Cs3Bi2Br9 (P-3m1), +4.5% uniaxial strain along [1-100], other dimensions held by PBE+D4 => theoretical band gap E_g 2.5 eV [expt.: unstrained Cs3Bi2Br9 (trigonal layered perovskite derivative, P-3m1): optical gap = 2.6 eV (powder, UV-vis diffuse reflectance)]
monoclinic Bi₂Co₃In₂ (C2/m) by SevenNet-0 (machine-learned potential) => bulk modulus K 95 GPa
Ti5Te4 (I4/m) by PBE => density of electronic states g(E) within roughly 0.2 eV on either side of the Fermi level 0.781 states/eV per atom
cubic Er₄Ge₆Ni₇ (Im3̄m) by PBE => ΔH_f -0.7 eV/atom
orthorhombic ReTa (Cmmm), +1% strain along [010], no Poisson relaxation by PBE => density of electronic states g(E) within roughly 0.2 eV on either side of the Fermi level 0.508 states/eV per atom, Fermi-surface average of v_F 7.013 10⁵ m/s, strain energy per atom 2.208 meV/atom, uniaxial tensile stress (negative in compression) 4.137 GPa
SnPbSi2O8 (Pmmm), on the lattice of SnGeSi2O8 by LDA => directionally averaged hole effective mass (harmonic mean) 1.230 m0
Ag2FeF4 (P4122) by r²SCAN => magnetic moment 0.6 μB/atom
hexagonal Co₆Ge₃Si₃Ti (P6mm) by PET-OMat-S (machine-learned potential) => lowest zone-center optical phonon frequency (negative if imaginary) -89.64 cm^-1